hybrid DFT (HSE06) gives monoclinic TiKPSe5(001) (space group C2/m, no. 12) (film thickness 13.1 Å) an average nearest-neighbor distance ⟨d_NN⟩ of 2.397 Å, a slab thickness d between the centres of the outermost atoms of 11.28 Å and a separation of the closest pair of atoms of 2.136 Å.
optB88-vdW gives the (100) surface of In2Ga2BAs5 (space group I-4m2) (7.9 Å film) a theoretical direct band gap of 0.294 eV.
DFT (PBEsol) gives the (010) surface of FePt3Ni4 (space group Immm) (5.6 Å film) (remark: doubtful) a spin polarization P close to the Fermi level of -42.84 %.
DFT (PBEsol) gives hexagonal NiMg2Si(10-10) (space group P6_3/mmc, no. 194) (film thickness 3.5 Å) a density of states within about 0.4 eV of the Fermi energy of 0.445 states/eV per atom.
DFT (PBEsol) gives orthorhombic Ti2Zr3C4N (space group Imm2, no. 44) an E_form of -1.09 eV/atom.
DFT (PBEsol) gives orthorhombic W2VSi6 (space group Immm, no. 71) an E_form of -0.47 eV/atom.
DFT (PBEsol) gives tetragonal AgAuZr2(110) (space group P4mm, no. 99) (film thickness 4.9 Å) a theoretical band gap of 0.00 eV.
PBEsol+D3(BJ) predicts that an atomically thin sheet of rhombohedral InGeTe (space group R-3m, no. 166) (layer number N = 1) has an EA of 4.83 eV.
SG4 predicts that the (001) surface of SrZnCl4 (space group I41/a) (10.7 Å film) has an EA of 3.03 eV.
hybrid DFT (HSE06) predicts that a (010) thin film of SnIn2Au3 (ca. 8 Å thick, in the ordered crystal's own setting, outermost In sites occupied by Bi) has a vacuum work function of 4.15 eV.
DFT (PBEsol) gives monoclinic Ni3Pd (space group C2/m, no. 12) a cell parameter a of 8.360 Å, a unit-cell edge length b of 2.577 Å, a length of lattice vector c of 4.375 Å, a density ρ of 10.14 g/cc, an average nearest-neighbor distance ⟨d_NN⟩ of 2.481 Å and a conventional unit-cell parameter β of 100.9 °.
DFT (r2SCAN) gives an As_Al center (site 1 of 2) in D022 titanium trialuminide (space group I4/mmm, no. 139) (substitution level 1/27) a cell parameter a of 3.811 Å, a length of lattice vector c of 8.612 Å, an average bond length at the dopant site (12 nearest neighbors) of 2.820 Å and a volume change per atom of -0.105 %.
DFT (PBEsol) predicts that LiMoOsAl (space group F-43m) has a Poisson's ratio (Voigt–Reuss–Hill average) of 0.286, a longitudinal acoustic velocity (polycrystalline average) of 5.855 km/s, a polycrystalline transverse sound velocity of 3.206 km/s and a Debye temperature from elastic constants of 445.9 K.
DFT (LDA) predicts that TiSnTaSe6 (space group P3m1) has a density of states within about 0.4 eV of the Fermi energy of 0.368 states/eV per atom.
DFT (r2SCAN) gives triclinic Pb3Y6GeSi4 (space group P1, no. 1) a density ρ of 6.636 g/cc, an average nearest-neighbor distance ⟨d_NN⟩ of 2.706 Å, a cell parameter a of 5.954 Å, a unit-cell edge length b of 7.681 Å, a length of lattice vector c of 8.449 Å and an average distance between Ge and its 9 nearest neighbours of 3.095 Å.
BEEF-vdW predicts that a neutral Ca-on-Zr antisite in CaZrF6 (space group Cmme) (32-atom cell) has a total spin magnetic moment of the cell of 2 Bohr magnetons.
DFT (r2SCAN) gives tetragonal PtIr(001) (space group I4_1/amd, no. 141) (film thickness 15.5 Å) a density of states within about 0.2 eV of the Fermi energy of 1.187 states/eV per atom.
DFT (r2SCAN) gives the (11-20) surface of La2CoAlO6 (space group R-3) (8.0 Å film) an ionization potential of 5.55 eV.
DFT (PBEsol) gives a v_Ti^0 center (site 2 of 5) in trigonal Al2Cu3Ti5 (space group P3m1, no. 156) (40-atom supercell, elemental reference states) a formation energy E_f of 1.89 eV.
DFT (PBEsol) predicts that monoclinic CuNiZr2(001) (space group P2_1/m, no. 11) (film thickness 11.9 Å) has a vacuum work function of 3.18 eV.
optB88-vdW gives an Ir_Pt center in rhombohedral Al4Pt3Rh (space group R3, no. 146) (substitution level 1/12) (remark: doubtful: it includes the strain energy of another functional's geometry) a substitutional energy of 0.46 eV.
DFT (r2SCAN) predicts that rhombohedral Sn2ZnNi4Y(11-20) (space group R-3m, no. 166) (film thickness 8.4 Å) has a density of states within about 0.2 eV of the Fermi energy of 0.661 states/eV per atom.
hybrid DFT (HSE06) gives rhombohedral Ni8Ti3Sc (space group R3m, no. 160) a density of states within about 0.4 eV of the Fermi energy of 0.627 states/eV per atom.
r2SCAN+rVV10 predicts that double perovskite MnCoY2O6(010) (film thickness 11.1 Å) has an EA of 4.53 eV.
HISS gives a v_Nb^0 center (site 2 of 3) in trigonal Nb3Ta2C2N3 (space group P3m1, no. 156) (periodic cell with 40 atoms) a density of states within about 0.4 eV of the Fermi energy of 0.302 states/eV per atom.
DFT (PBEsol) gives a Li_Mg center in cubic ordered Mg0.5Zn0.5Ag (space group Fm-3m, no. 225) (substitution level 1/8) a density of states within about 0.4 eV of the Fermi energy of 0.275 states/eV per atom.
DFT (r2SCAN) gives Hf3Zr3Ga2O2 (space group Cm) an atomic volume of 16.6 A^3/atom.
hybrid DFT (HSE06) gives cubic Mn3Ge (space group Pm-3n, no. 223) (remark: doubtful) an atomic volume of 16.4 A^3/atom.
hybrid DFT (HSE06) gives the (110) surface of RuPtNi2Al4 (space group P4mm) (8.5 Å film) a theoretical band gap of 0.00 eV.
DFT (r2SCAN) predicts that hexagonal hafnium diboride(10-11) (film thickness 6.4 Å) has a density of states within about 0.2 eV of the Fermi energy of 0.263 states/eV per atom.
GW (G0W0@r2SCAN) gives Ge substituting for Ta in β-Li3TaO4 (space group C2/c) (1 in 4) a theoretical largest gap near E_F of 3.578 eV and a theoretical E_gap (HOMO-LUMO) of 2.607 eV. Experimentally, undoped Li3TaO4 (C2/c) has a smallest direct gap of 4.85 eV (diffuse reflectance).
HSE06@PBE gives Sb4Se3Te3 (space group Cm) (remark: doubtful: a single step from semilocal orbitals may not be sound here) a theoretical band gap of 0.20 eV. As measured, Sb2Se1.5Te1.5 (alloy) has an optical gap of 0.09 eV (optical properties).